DFT results

Crystal; Space group; Case; Functional; Remark; Result; expt.
ordered Zr0.25Hf0.5Ti0.25N; Cm, no. 8; -; PBE; -; "density of states within about 0.4 eV of the Fermi level 0.364 states/eV per atom; energy of mixing from ZrTi3N4 and ZrHf3N4 in the C2/m structure -5.103 meV/atom"; -
CuAl2-type Ta2Ni; I4/mcm; -; PBE; -; density of states within about 0.4 eV of the Fermi level 0.934 states/eV per atom; -
CoTiO3; R-3, no. 148; -; PBEsol; -; "density of states within about 0.4 eV of the Fermi level 0.492 states/eV per atom; spin polarisation near the Fermi level -97.41 %; highest zone-centre vibration of the computed cell 652.2 cm⁻¹; largest spin moment on one atom 2.419 μB"; ordered moment 3.08 μB (ilmenite, for Co, 1.5 K, neutron powder diffraction)
Ga2CO; R3m, no. 160; -; r2SCAN+rVV10; -; density of states within about 0.4 eV of the Fermi level 0.091 states/eV per atom; -
In5P3Bi2; I-4m2, no. 119; In-site Si (Si(In)) (site 3 of 3), 20% Si-doped; TPSS; -; density of states within about 0.4 eV of the Fermi level 0.129 states/eV per atom; -
HfTi2C3; P-3m1, no. 164; Hf-site Sc (Sc(Hf)), 1/4 substitution; TPSS; -; density of states within about 0.4 eV of the Fermi level 0.172 states/eV per atom; -
ScRuP; P-62m, no. 189; -; LDA; -; density of states within about 0.4 eV of the Fermi level 0.367 states/eV per atom; -
body-centered cubic Mo; -; Ta on a lattice site (Ta(Mo)), 3.12% Ta-doped; PBE; doubtful: differences from other cells or methods may come from unequal k-meshes, smearings or other settings; density of states within about 0.4 eV of the Fermi level 0.629 states/eV per atom; -
Lu2Pd2Pb; P4/mbm, no. 127; neutral missing Lu atom (v(Lu)), 30-atom supercell; r2SCAN; -; density of states within about 0.4 eV of the Fermi level 0.468 states/eV per atom; -
CaSiGe; P3m1, no. 156; -; PBE; -; "density of states within about 0.4 eV of the Fermi level 0.149 states/eV per atom; energy of mixing from CaGe2 and CaSi2 in the P-3m1 structure 19.83 meV/atom"; -
HfZr4; P-6m2; -; r2SCAN+D3(BJ)-ATM; -; density of states within about 0.4 eV of the Fermi level 0.971 states/eV per atom; -
Ti2ZrCN2; P3m1; -; LDA; -; density of states within about 0.4 eV of the Fermi level 0.363 states/eV per atom; -
LaAgAl3; I4mm, no. 107; Al-site Si (Si(Al)) (5-fold site), 1/27 substitution; PBE; -; density of states within about 0.4 eV of the Fermi level 0.318 states/eV per atom; -
In4NP2Sb; P-4m2, no. 115; P-site Ge (Ge(P)), 1/8 substitution; r2SCAN; -; density of states within about 0.4 eV of the Fermi level 0.118 states/eV per atom; -
SrAl2Si2; P-3m1, no. 164; neutral Al-on-Si antisite (Al(Si)), 30-atom supercell; PBE+D3(BJ); -; density of states within about 0.4 eV of the Fermi level 0.209 states/eV per atom; -
TaNb3P3N; Pm; -; revTPSS; -; density of states within about 0.4 eV of the Fermi level 0.244 states/eV per atom; -
ordered HfTa0.5Nb0.5N2; P3m1, no. 156; -; r2SCAN; -; density of states within about 0.4 eV of the Fermi level 0.232 states/eV per atom; -
Pt3Pd2Ni3Si4; Pm; neutral Pd vacancy (12-fold site), 24-atom cell; r2SCAN; -; density of states within about 0.4 eV of the Fermi level 0.225 states/eV per atom; -
Fe3Co10Ni; P3m1; -; r2SCAN; -; "density of states within about 0.4 eV of the Fermi level 0.810 states/eV per atom; spin polarisation near the Fermi level -68.48 %; largest spin moment on one atom 2.728 μB"; -
Hf2CN; C2/m, no. 12; N-site O (O(N)) (site 1 of 2), 25% O-doped; PBE; doubtful: the average over energy may be far from the value at the Fermi level itself, and can even change the other way; density of states within about 0.4 eV of the Fermi level 0.260 states/eV per atom; -
Ti2HfCN2; Imm2, no. 44; -; r2SCAN; -; density of states within about 0.4 eV of the Fermi level 0.338 states/eV per atom; -
TiNbCN; P-6m2; -; AM05; -; density of states within about 0.4 eV of the Fermi level 0.487 states/eV per atom; -
ordered Ti2In0.5Al0.5C; P-6m2, no. 187; neutral In self-interstitial (In(i)), 32-atom supercell; RPBE; -; density of states within about 0.4 eV of the Fermi level 0.382 states/eV per atom; -
Sc3InAl2Sb6; P4mm; neutral Al-on-In antisite, 48-atom cell; PBEsol; -; density of states within about 0.4 eV of the Fermi level 0.436 states/eV per atom; -
CuO; P42/mmc, no. 131; neutral O self-interstitial (O(i)), 32-atom supercell; r2SCAN; -; density of states within about 0.4 eV of the Fermi level 0.507 states/eV per atom; -
Au3Ag3Sn2; P-6m2; -; RPBE; doubtful; density of states within about 0.4 eV of the Fermi level 0.264 states/eV per atom; -
Ag5SnPbO6; P312; neutral Pb interstitial, 26-atom cell; LDA; -; density of states within about 0.4 eV of the Fermi level 0.129 states/eV per atom; -
HfNbCrN3; P3m1; S substituting for N (next to 3 Hf and 3 Nb), 1 in 12; PBE; doubtful: the cells may differ in a second way, such as a distortion that only some of them made, so their differences needn't come from the stated change; "density of states within about 0.4 eV of the Fermi level 0.348 states/eV per atom; spin polarisation near the Fermi level -10.56 %; net spin moment of the cell 8.509 μB; largest spin moment on one atom 2.162 μB"; -
Ag5CuSn2; Pm, no. 6; -; PBE+D3(BJ); -; density of states within about 0.4 eV of the Fermi level 0.267 states/eV per atom; -
PtGe2; Pnnm, no. 58; -; PBEsol; -; density of states within about 0.4 eV of the Fermi level 0.361 states/eV per atom; -
hP12-WB2; P63/mmc, no. 194; B-site C (C(B)) (site 1 of 3), 1/32 substitution; PBE; -; density of states within about 0.4 eV of the Fermi level 0.288 states/eV per atom; -
ZrN; I4/mmm, no. 139; biaxially strained by -0.75% in the (001) plane; PBE; -; density of states within about 0.4 eV of the Fermi level 0.328 states/eV per atom; -